DFT results

1. Fe6PtNi in P4/mmm, -2% biaxial strain in the (001) plane: PET-OMat-S (machine-learned potential) (remark: doubtful: it relaxed to a cell whose proportions differ from the given one's by over 8%) mean atomic volume 12.2 Å3/atom
2. PtMoS4 in P-3m1: rev-vdW-DF2 mean atomic volume 18.3 Å3/atom
3. Ga6P5As in Pmm2, under biaxial strain of -0.8% in the (100) plane: PBEsol+D3(BJ) mean atomic volume 20.3 Å3/atom
4. Na2IrO3 in C2/m: MACE-MPA-0 (machine-learned potential) mean atomic volume 11.8 Å3/atom
5. MgCo3O4 in P2/m, [010] axis strained uniaxially by -2.4%: rigid-ion Morse (force field) (remark: doubtful) mean atomic volume 9.4 Å3/atom
6. tetragonal PdO: revPBE mean atomic volume 13.3 Å3/atom [measured: volume = 12.23 Å³/atom (diffraction)]
7. GeMg2Se3 in P-3m1: RPBE mean atomic volume 22.9 Å3/atom
8. NbMoSSe3 in P3m1: GFN1-xTB (tight binding) (remark: doubtful: it relaxed to a cell whose proportions differ from the given one's by over 8%) mean atomic volume 18.2 Å3/atom